DFT results

rock-salt AlAs (#225), substitutional cadmium on the aluminum site (Cd_Al), 1-in-16 replacement | r2SCAN+SOC | density of states within about 0.4 eV of the Fermi energy: 0.347 states/eV per atom
CrTaO₄ (#65), (100) slab, 6.5 Å thick film | PBEsol | density of states within about 0.2 eV of the Fermi energy: 0.457 states/eV per atom | electron spin polarization in an energy window around EF: 55.12 % | largest on-site spin moment: 2.014 μ_B
Co₂NiSi₆ (#71), (100) slab, 7.5 Å thick film | LDA | E_vac − EF: 5.2 eV
cubic AlP, neutral vacant phosphorus site (Va_P), P-rich limit, 54-atom supercell | SevenNet-l3i5+D3(BJ) (machine-learned potential) | defect formation enthalpy ΔHf: 4.0 eV
Mg₂CdHg₂S₂Te₃ (#8), (010) slab, 8.7 Å thick film | PBE | CBM depth below vacuum: 3.9 eV
1T-PtTe₂ | r2SCAN+SOC (remark: doubtful) | average vF: 5.147 10⁵ m/s
Hf3Ge2 (P4/mbm), (100) surface, 10.6 Å film | PET-OMat-S (machine-learned potential) | surface energy per unit area: 2.1 J m-2
Ni₂In₃ (#164), (0001) slab, 10.6 Å thick film | LDA (remark: doubtful: it includes the strain energy of another functional's geometry) | surface energy per unit area: 1.3 J m-2
Hf₃ZrS₄Se₄ (#156), 2D sheet, 2L | PBE+D3(BJ) | mh* (harmonic average over directions): 0.207 m0
Al | revPBE+D3(BJ) | mean atomic volume: 15 Å^3/atom [observed: volume 16.60 Å³/atom (diffraction)]
Al₄AsSb₃ (#160) | PBEsol | calculated VBM–CBM gap: 0.4 eV
Fe₂CoPt (#71), (010) slab, 4.3 Å thick film | PBE | E_vac − EF: 5.0 eV